In experiments on Ti3Cu (P4/mmm), the volume is 15.53 Å³/atom (diffraction). Within WC, Ti3Cu (Pm-3n) is found to have a volume of 15.0 Å³/atom. Within HSEsol, Pd2Au8InSn (P-1) is found to have a volume of 17.1 Å³/atom. trigonal MgTlBiCl6 (P312, #149) was studied in rMS-RPBEl, where its volume equals 34.3 Å³/atom. Within DFT-PBEsol, orthorhombic SrAu2GaSn (Imm2, #44) is found to have a volume of 22.5 Å³/atom. Within DFT-HSE06, rhombohedral AuNiO2 (R-3m, #166) is found to have a volume of 11.5 Å³/atom. Within PET-OMat-S (machine-learned potential), YScInN3 (Imm2) (-1.5% biaxial strain in the (001) plane) is found to have a volume of 12.9 Å³/atom. Within DFT-HSE06, KGaSiS4 (I-4) is found to have a volume of 25.3 Å³/atom. Within MACE-MPA-0 (machine-learned potential), rhombohedral PdNiO2 (R-3m, #166) ((0001) biaxial strain, ε = +0.5%) is found to have a volume of 11.5 Å³/atom. Within DFT (LDA), triclinic Au2Cu (P-1, #2) is found to have a volume of 14.9 Å³/atom. Within PET-OMat-S (machine-learned potential), wurtzite BeTe (P6_3mc, #186) ((11-20) biaxial strain, ε = -0.75%) is found to have a volume of 22.5 Å³/atom. Measurements on BaPbO3 (C2/m) find a volume of 15.47 Å³/atom (diffraction). Within MACE-MPA-0 (machine-learned potential), tetragonal BaPbO3 (I4/mcm, #140) is found to have a volume of 16.4 Å³/atom. monoclinic Li2MgSnSe2Te2 (C2, #5) was studied in r²SCAN+rVV10, where its volume equals 28.4 Å³/atom.